First-principles data

Experiment gives SnO (P4/nmm) a formation enthalpy of -285.8 kJ/mol (298 K, Barin thermochemical tables).
Q: What does MS2 give for α-SnO [P4/nmm]?
A: The formation energy per atom is -1.31 eV per atom.

As measured, Li2O (Fm-3m) has a volume of 8.18 Å³/atom (diffraction).
Task: estimate the PBE0 result for antifluorite Li2O.
Answer: volume per atom 7.9 A^3/atom

As measured, IrSi (Pnma) has a volume of 13.99 Å³/atom (diffraction).
Task: estimate the BLYP result for orthorhombic IrSi.
Answer: volume per atom 15.4 A^3/atom

Experimentally, CoF2 (P42/mnm) has a = 4.695, c = 3.179 Å (rutile).
Q: What does AM05 give for CoF2 [P42/mnm]?
A: The a-axis length is 4.668 angstrom and the length of lattice vector c is 3.135 angstrom.

Task: estimate the HISS result for KNb3O8 [Cmcm] (on the r2SCAN structure).
Answer: calculated lowest direct bandgap 5.06 eV

Task: estimate the r2SCANh result for BaTe4O9 [C2/c].
Answer: formation energy per atom -1.43 eV per atom

Experiment gives SnTe (Fm-3m) a formation enthalpy of -60.7 kJ/mol (298 K).
Q: What does r2SCANh give for rock-salt SnTe?
A: The formation energy per atom is -0.25 eV per atom.

As measured, Pb2RbBr5 (I4/mcm) has an optical gap of 3.42 eV (polarized optical absorption edge).
Task: estimate the DD-RSH-CAM with spin-orbit coupling result for Pb2RbBr5 [I4/mcm] (using the r2SCAN-rVV10 relaxed structure).
Answer: calculated lowest direct bandgap 4.17 eV